Calculated properties

Nb2SnS6 (C2/m) by rVV10 => volume 21.9 Å³/atom
Sn₂Pb₂Se₃Te (Amm2) by r²SCAN+rVV10 => lattice constant a 8.771 Å, lattice constant b 4.328 Å, lattice constant c 12.06 Å, density 7.372 g/cm³, mean distance to the nearest neighbour 2.814 Å
ZrRuSi (zirconium ruthenium silicide) (Pnma), +2.4% uniaxial strain along [001], other dimensions held by r²SCAN+SOC => density of states within about 0.4 eV of the Fermi level 0.444 states/eV per atom
Ni-Ga compound Ni₈Ga (I4/mmm) by PBEsol => transverse speed of sound in a polycrystal 3.187 km/s, elastic Debye temperature 482.8 K
orthorhombic bismuth triselenide, +1.5% biaxial strain in the (001) plane by M06-HF (remark: doubtful: the step to a band edge, which was taken from another method's bands, may not hold here) => calculated band gap 5.90 eV [experimental value: unstrained Bi2Se3 (phase not stated): band gap = 0.3 eV (bulk, approximate)]
Ba2InTe4 (P21/m), +3% biaxial strain in the (001) plane by PET-OMAD-S (machine-learned potential) => volume 37.7 Å³/atom
lanthanum orthoferrite (P4/mbm) by PBEsol => density of states within about 0.2 eV of the Fermi level 0.517 states/eV per atom, spin polarisation near the Fermi level -59.51 %, largest spin moment on one atom 2.409 μB [experimental value: LaFeO3 (orthorhombic perovskite, Pnma): ordered moment = 3.9 μB (for Fe)]
Nb-V-Rh compound NbV₄Rh (F-43m), +1.5% uniaxial strain along [001] by PET-MAD-S 1.6 (machine-learned potential) => energy relative to the unstrained cell 0.935 meV/atom, uniaxial stress, positive in tension 1.490 GPa